Within PBEsol, the (11-20) surface of SrAl2Si2 in P-3m1 (8.4 Å film) is found to have a mean nearest-neighbour (NN) spacing of 2.598 angstrom, a slab thickness d between the centres of the outermost atoms of 6.526 angstrom and a minimum interatomic distance of 2.436 angstrom.
Within PBEsol, the neutral point defect Ag_{Au} in AuAg in R-3m (32-atom cell, Ag-rich) (remark: doubtful: it includes the strain energy of another functional's geometry) is found to have a formation enthalpy of -0.04 eV.
a (010)-oriented CaZn3O4 surface in Amm2 (3.9 Å film) was studied in PBEsol, where its E_vac − EF equals 5.62 eV.
The point defect N_{O} (4-fold site) in ordered Sn0.5Si0.5O2 in Cmmm (25% N) was studied in mBJ, where its cell spin magnetic moment equals 1 μ_B and its maximum site-projected spin moment equals 0.655 μ_B.
Within r²SCAN, a 2D slab of PtSe2 (remark: doubtful: the k-points may have missed a band edge, or a crossing of bands) is found to have an electron affinity of 4.38 eV.
In experiments on bulk AlAs (F-43m), the band gap is 2.16 eV (298 K). The (110) surface of zinc-blende AlAs in F-43m (6.1 Å film) was studied in PBE0@PBE, where its calculated E_gap equals 1.58 eV.
Ta6C2N in P312 was studied in r²SCAN, where its average volume per atom equals 13.6 Å3/atom.
Within r²SCAN, a (11-20)-oriented Al4PAs2Sb surface in P3m1 (10.2 Å film) is found to have an electron affinity of 3.81 eV.
Within PBEsol, W2Mo in P-3m1 is found to have a unit-cell parameter a of 4.448 angstrom, a c lattice constant of 2.723 angstrom, a ρ of 16.50 g cm⁻³, a mean nearest-neighbour (NN) spacing of 2.722 angstrom and a minimum interatomic distance of 2.722 angstrom.
Within revPBE+D3(BJ), the neutral point defect V_{As} (site 3 of 6) in InGa2Al3As6 in Pm (24-atom cell, from the pure elements) (remark: doubtful: it includes the strain energy of another functional's geometry) is found to have a formation enthalpy of 2.89 eV.
Within PBE+D4, Au4Ag in R-3m (remark: doubtful: it includes the strain energy of another functional's geometry) is found to have an enthalpy of formation of -0.01 eV/atom.
MgB2Si2 in Pnnm was studied in PBEsol, where its electronic density of states near the Fermi level (within about 0.4 eV) equals 0.280 states/eV per atom.
Within PBEsol, a (11-20)-oriented PtAu surface in P-6m2 (8.3 Å film) is found to have an E_vac − EF of 5.27 eV.
Within PBE+D3(BJ), a 2D slab of ordered W0.5Mo0.5Te2 in Cm (1 layer) is found to have an energy of cleavage of 0.59 J m-2.
A 2D slab of ordered GeS0.5Se0.5 in P21/m (4 layers) was studied in rVV10, where its mean nearest-neighbour (NN) spacing equals 2.515 angstrom, its height difference Δz between the highest and lowest atoms equals 18.93 angstrom and its mean interlayer distance equals 5.450 angstrom.
A 2D slab of WMoSO3 was studied in TPSS (remark: doubtful), where its electron affinity equals 4.01 eV.
The (100) surface of D022 VPt3 in I4/mmm (5.8 Å film) was studied in PBEsol, where its magnetic moment per atom equals 0.34 μ_B/atom.
Within PBE+D3(BJ), a neutral N interstitial in Al5GaN6 in P31m (36-atom cell) is found to have a cell spin magnetic moment of 1 μ_B and a maximum site-projected spin moment of 0.293 μ_B.
Within LDA, Zr3Ta3Al2C4 in P-3m1 (remark: doubtful: it includes the strain energy of another functional's geometry) is found to have an enthalpy of formation of -0.73 eV/atom.
Vanadium replacing Sn in cubic BaSnO3 (25% V) was studied in RPBE, where its cell spin magnetic moment equals 0.991 μ_B and its maximum site-projected spin moment equals 0.988 μ_B.
The neutral point defect V_{In} (site 1 of 3) in ordered In1.5Al0.5O3 in R3 (40-atom cell, from the pure elements) was studied in MACE-MPA-0 (machine-learned potential), where its formation enthalpy equals 6.95 eV.
Within PBEsol, a (100)-oriented CuV2O6 surface in P-1 (3.5 Å film) is found to have a magnetic moment per atom of 0.11 μ_B/atom.
Experimentally, Cu2CdSnTe4 (I-42m) has a = 6.198, c = 12.256 Å (powder). Within PBEsol, stannite-type Cu2CdSnTe4 is found to have a unit-cell parameter a of 6.239 angstrom and a c lattice constant of 12.18 angstrom.
Experiment gives MnAlGe (P4/nmm) a saturation moment per atom of 0.567 μB (Cu2Sb type). Within LDA, C38-type MnAlGe is found to have a magnetic moment per atom of 0.56 μ_B/atom.